Q: What does GW (G₀W₀@PBE) give for cubic BaTiO3 [Pm-3m] (+1.6% biaxial strain in the (001) plane, other dimensions held)?
A: The calculated band gap is 2.88 eV.
In experiments on unstrained BaTiO3 (Pm-3m), the band gap is 3.41 eV (thermal gap from high-temperature equilibrium conductivity (above 600 C), conductivity minimum vs PO2).

Q: What does PBE give for ordered Zr0.5Ti2.5N2O3 [Cm] (under biaxial strain of +1% in the (001) plane, other dimensions fixed)?
A: The hole mass (harmonic mean over directions) is 0.875 m_e, the energy relative to the unstrained cell is 2.759 meV/atom and the mean in-plane stress, positive in tension is 4.048 GPa.

Q: What does MACE-MPA-0 (machine-learned potential) give for KO3Br [R3m]?
A: The volume is 19.4 Å³ per atom.
As measured, KO3Br (R3m) has a volume of 16.95 Å³/atom (diffraction).

Task: estimate the EAM (force field) result for Co2Ni2CuPd [P3m1] (+2% uniaxial strain along [0001], other dimensions held).
Answer: energy relative to the unstrained cell 3.946 meV/atom and uniaxial stress, positive in tension 5.150 GPa

Task: estimate the PBE+D3(BJ) result for wurtzite InSb ((0001) plane strained biaxially by +1.6%).
Answer: volume 35.6 Å³ per atom
In the lab, unstrained InSb (F-43m) shows a volume of 34.12 Å³/atom (diffraction).

Q: What does PBEsol give for a free-standing 2D crystal of ordered GeS1.25Se0.75?
A: The mean distance to the nearest neighbour is 2.429 Å, the height between the outermost atoms is 3.076 Å, the lattice constant a is 3.467 Å, the lattice constant b is 11.94 Å and the mean distance from the Ge site to its 6 nearest neighbours is 2.460 Å.

Task: estimate the PBE+D2 result for Si3As4 [P63/m].
Answer: energy of formation 0.25 eV per atom

Task: estimate the r2SCAN result for skutterudite LaRu4P12 (under uniaxial strain of +1% in the [001] direction).
Answer: volume 15.6 Å³ per atom

Q: What does SevenNet-0 (machine-learned potential) give for ScNbO4 [Cmmm]?
A: The shear modulus (Hill average) is 75.65 GPa, the Young's modulus (Hill average) is 198.7 GPa, the Poisson's ratio (Hill average) is 0.314, the longitudinal speed of sound in a polycrystal is 7.842 km/s, the transverse speed of sound in a polycrystal is 4.088 km/s and the elastic Debye temperature is 589.3 K.

Task: estimate the PET-MAD-S 1.6+D3(BJ) (machine-learned potential) result for Sb4SeTe5 [C2/m].
Answer: shear modulus (Hill average) 17.56 GPa, Young's modulus (Hill average) 43.95 GPa, Poisson's ratio (Hill average) 0.252, longitudinal speed of sound in a polycrystal 2.908 km/s, transverse speed of sound in a polycrystal 1.675 km/s and elastic Debye temperature 174.5 K

Task: estimate the PBEsol result for MoPtNi [Imm2].
Answer: volume 13.5 Å³ per atom

Q: What does PET-MAD-S 1.6 (machine-learned potential) give for hexagonal GeSb2Te4 [R-3m] (remark: doubtful: it includes the strain energy of another functional's geometry)?
A: The energy of formation is 0.03 eV per atom.
Experimentally, GeSb2Te4 (R-3m) has a formation enthalpy of -79.14 kJ/mol (layered tetradymite-like, 298 K, silver-saturated, extrapolated from 455-505 K, EMF of galvanic cells).

Q: What does PBEsol give for ordered CsCl0.2Br0.8 [I4/m] (+1.5% shear deformation between [100] and [001])?
A: The calculated smallest direct gap is 4.382 eV.

Q: What does PET-OMat-S (machine-learned potential) give for In6Al2N7Sb [Cm]?
A: The volume is 16.4 Å³ per atom.

Task: estimate the r2SCAN result for ordered Ge0.125Si0.875 [P-43m].
Answer: volume 20.4 Å³ per atom

Q: What does MACE-MPA-0 (machine-learned potential) give for Lu2Zr2O7 pyrochlore?
A: The volume is 13.0 Å³ per atom.

Q: What does PBE+rVV10L+U give for AgCuCr2O4 [C2/m]?
A: The net moment is 0.75 μB per atom.

Q: What does PBEsol give for NiSi [Pmmn] ((010) plane strained biaxially by +1.2%)?
A: The calculated band gap is 0.00 eV.
As measured, unstrained NiSi (Pnma) has a band gap of 0 eV (metallic, no gap).

Q: What does MACE-MPA-0 (machine-learned potential) give for Pt5CoSi2Ge [Pm]?
A: The lowest optical phonon at the zone centre (negative if imaginary) is 45.48 cm⁻¹.

Q: What does PBE give for Sn3Pb3Si2 [P3m1] (under uniaxial strain of +1% in the [1-100] direction)?
A: The lattice constant a is 4.621 Å, the lattice constant c is 15.19 Å, the density is 6.153 g/cm³, the mean distance to the nearest neighbour is 2.766 Å, the shortest distance from Si to its first shell of neighbours is 2.657 Å and the longest distance from Si to its first shell of neighbours is 2.798 Å.

Task: estimate the PBEsol result for ordered NiGe0.25Si0.75 [R3].
Answer: lattice constant a 6.363 Å, lattice constant c 7.900 Å, density 7.044 g/cm³, mean distance to the nearest neighbour 2.360 Å, shortest distance from Si to its first shell of neighbours 2.342 Å and longest distance from Si to its first shell of neighbours 2.825 Å

Q: What does vdW-DF2 give for B2 W0.5Mo0.5?
A: The volume is 16.9 Å³ per atom.

Q: What does PBE give for cuprite Cu2O ((111) plane strained biaxially by -1.2%)?
A: The lowest optical phonon at the zone centre (negative if imaginary) is 67.88 cm⁻¹.

Task: estimate the mBJ result for KNaMgF4 [I4mm] ((001) plane strained biaxially by -1.2%).
Answer: mean electron mass 0.65 electron masses